| compound | space group | functional | remark | calculated band-gap energy [eV] | experimental value |
|---|---|---|---|---|---|
| cubic InP | F-43m | HSE06+D3 | - | 1.59 | band gap 1.34 eV (298 K) |
| Ag2HgGeSe2S2 | C2 | hybrid DFT (HSE06) | - | 1.08 | - |
| CaS₂Se₂Y₂ | Pnma | DD-RSH-CAM with spin-orbit coupling | - | 2.50 | - |
| Bi₂O₅S | P1 | hybrid DFT (HSE06) | - | 3.22 | - |
| KPb₄Se₅ | C2/m | DFT (r2SCAN) | - | 0.00 | - |
| BaGa₂O₃S | Imm2 | hybrid DFT (HSE06) | - | 4.36 | - |
| Ga₄In₂O₉ | P-3c1 | hybrid DFT (HSE06) | - | 3.68 | - |
| rhombohedral F₃Ga | - | an optimally tuned hybrid with spin-orbit coupling | - | 10.89 | band gap 9.8 eV |
| CdTe₃Zn₂ | Cc | hybrid DFT (HSE06) | - | 2.00 | - |
| PdSc | Pm-3m | r2SCAN+rVV10 | - | 0.00 | band gap 0 eV (CsCl type, a metal, no gap) |
| GaNOZn | Pmc2₁ | G0W0 with spin-orbit coupling | - | 2.11 | - |
| Al₂Se₄Zn | I-4 | DD-r2SCANH with spin-orbit coupling | - | 3.75 | band gap 3.52 eV (13 K, optical energy gap) |
| Bi₆O₈S | R-3 | hybrid DFT (HSE06) | - | 2.90 | - |
| Li2Si2O5 | Ccc2 | hybrid DFT (HSE06) | - | 7.13 | - |
| O₄SiZr | I4₁/amd | hybrid DFT (HSE06) | - | 6.45 | band gap 6.5 eV (body-centred tetragonal, approximate experimental value) |
| ordered Sn₀.₁₂₅Ge₀.₈₇₅Te | R3m | hybrid DFT (HSE06) | - | 0.55 | - |
| Ba₂Ge₅Pt₃ | Ibam | DFT (r2SCAN) | - | 0.00 | - |
| Ca2GeS4 | Pnma | an optimally tuned hybrid with spin-orbit coupling | - | 4.60 | - |
| ordered PdSe₀.₅S₀.₅ | P4₂ | DFT (r2SCAN) | - | 0.00 | - |
| GaO₃Tm | P6₃cm | hybrid DFT (HSE06) | 4f levels left out | 4.75 | - |
| SbSiTe₃ | R-3 | DD-r2SCANH with spin-orbit coupling | - | 0.67 | band gap 0.6 eV (powder, optical absorption edge) |
| Li2NiO2 | P-3m1 | hybrid DFT (HSE06) | - | 5.19 | - |
| Se₄SnZr | P-3m1 | hybrid DFT (HSE06) | - | 0.98 | - |
| ZnBeTe2 | I-42d | hybrid DFT (HSE06) | - | 2.77 | - |
| AlGeRe | P4/nmm | DFT (r2SCAN) | - | 0.38 | - |
| Mg₂O₇Ta₂ | C2/m | G0W0 with spin-orbit coupling | - | 6.57 | - |
| ordered In₀.₇₅Al₀.₂₅N | Cm | DD-RSH-CAM with spin-orbit coupling | - | 1.53 | - |
| CGa₃N₃Si | P3m1 | HSE06+D3 | - | 3.68 | - |
| GeO₁₂S₃Zn | R3c | hybrid DFT (HSE06) | - | 4.94 | - |
| Li₄O₁₂V₇ | C2/m | r2SCAN+U | - | 0.71 | - |
| I₃La₄Pb₂ | P-3m1 | r2SCAN+rVV10 | - | 0.00 | - |
| orthoenstatite MgO₃Si | - | DFT (r2SCAN) | - | 5.69 | band gap 8.8 eV (enstatite, 300 K, normal-incidence specular reflectance) |